Simulation summary

monoclinic CaB3N (space group P2_1/c, no. 14)
functional: hybrid DFT (HSE06)
computed band-gap energy: 1.70 eV

tetragonal Li6Cu4Be5HfSn4S20 (space group I-4, no. 82)
functional: r2SCANh
density ρ: 3.57 g cm⁻³
formation energy ΔEcp relative to the most competing phases: 34 meV atom⁻¹

Pb4Rh6O19 (space group I23)
functional: DFT (r2SCAN)
bulk modulus K: 60 GPa

Lu3V7SbSiO24 (space group P1)
functional: hybrid DFT (HSE06)
computed band-gap energy: 2.53 eV

Ta3Si2B4 (space group Immm)
functional: DFT (r2SCAN)
density ρ: 11.02 g cm⁻³
cohesive energy Ec: 7.04 eV per atom
DOS at EF: 0.222 per eV per atom

monoclinic ZnZrN2 (space group P2/m, no. 10)
functional: hybrid DFT (HSE06)
computed band-gap energy: 2.26 eV

2H-SiC (space group P63mc)
functional: a fit to the RPA's screening (on r2SCAN's bands)
range-separation parameter: 1.43 Å⁻¹

monoclinic BaZn(PO4)F (space group Cc, no. 9), (010) face
functional: DFT (r2SCAN)
remark: a learned potential puts a cut that couldn't be used 0.05 J/m² lower
electron affinity χ from a semilocal functional: 2.32 eV
ionisation energy I at the semilocal level: 7.46 eV

cubic NbTcOsAl (space group F-43m, no. 216), (210) face
functional: DFT (r2SCAN)
workfunction: 4.21 eV

D03 Ta3W, face: (1 0 0)
functional: DFT (r2SCAN)
area-weighted mean surface energy from the Wulff construction: 2.90 J m⁻²
ECS flatness: 1
crystal elongation from the Wulff construction: 1
equilibrium morphology sphericity: 0.96
energy of formation of a 5 nm nanocrystal: 0.353 eV per atom
area fraction of {100} facets in the Wulff shape: 1 %

monoclinic Ba2C3 (space group C2/m, no. 12), carbon-site nitrogen (N_{C})
functional: derived from HSE06, and from a hydrogen-like model (on r2SCAN+rVV10's band mass), and from the study of a defect (r2SCAN+rVV10, against HSE06's band edges)
defect formation energy of the ionised donor at the conduction band edge: 0.18 eV

tetragonal Li2Ru4Ga3 (space group I4/mmm, no. 139)
functional: r2SCAN+rVV10
formation energy: -0.07 eV per atom

Li2ScMg15Ge9 (space group F222), (331) surface
functional: DFT (r2SCAN)
r2SCAN-calculated energy of nondissociative adsorption of NH3: -1.32 eV

orthorhombic MgInAsTe (space group Pca2_1, no. 29)
functional: r2SCAN+rVV10
magnetization M: 0.00 μ_B/atom

α-BaZn2As2
functional: an optimally tuned hybrid with spin-orbit coupling
computed band-gap energy: 0.70 eV
measured: BaZn2As2 (tetragonal ThCr2Si2-type (beta), I4/mmm): band gap = 0.23 eV (ceramic, four-probe dc conductivity)

tetragonal KSr2Hf2TiON5 (space group P4/nmm, no. 129)
functional: hybrid DFT (HSE06)
computed minimum direct band gap: 2.10 eV